{"formula": "Al7Pt2Mo", "sg": "I4/mmm", "xc": "DFT-r2SCAN", "atomic volume [Å³ per atom]": 16.3}
{"formula": "cesium molybdate (Cs2MoO4)", "sg": "C2/m", "xc": "DFT-HSE06", "atomic volume [Å³ per atom]": 23.8, "measured": "Cs2MoO4 (Pnma): volume 23.15 Å³/atom (diffraction)"}
{"formula": "fergusonite lutetium niobate", "xc": "DFT-HSE06", "atomic volume [Å³ per atom]": 11.9}
{"formula": "Ni2LiP2", "sg": "I4/mmm", "xc": "DFT-r2SCAN", "atomic volume [Å³ per atom]": 12.7, "measured": "volume 13.04 Å³/atom (diffraction)"}
{"formula": "TaMg2LuO6", "sg": "Cm", "xc": "DFT-HSE06", "atomic volume [Å³ per atom]": 12.3}
{"formula": "GdTa2Ge", "sg": "Cmcm", "xc": "DFT-r2SCAN", "atomic volume [Å³ per atom]": 20.6}
{"formula": "PdTlRb2Cl5", "sg": "P4/nmm", "xc": "DFT-r2SCAN", "atomic volume [Å³ per atom]": 30.5}
{"formula": "ZrSeS", "sg": "P21/m", "xc": "r2SCAN+rVV10", "atomic volume [Å³ per atom]": 24.4}